[vdW-DF2] ilmenite NiTiO3 in R-3 (remark: without LO-TO splitting): top zone-centre optical mode = 638 cm⁻¹; vs experiment: highest zone-centre phonon 705 cm⁻¹ (powder, Raman spectroscopy)
[MS2] monoclinic zinc tungstate in P2/c, #13 (remark: without LO-TO splitting): top zone-centre optical mode = 896 cm⁻¹; vs experiment: highest zone-centre phonon 906.9 cm⁻¹ (wolframite, 298 K, highest Raman-active mode, Ag; infrared modes not listed, Raman spectroscopy)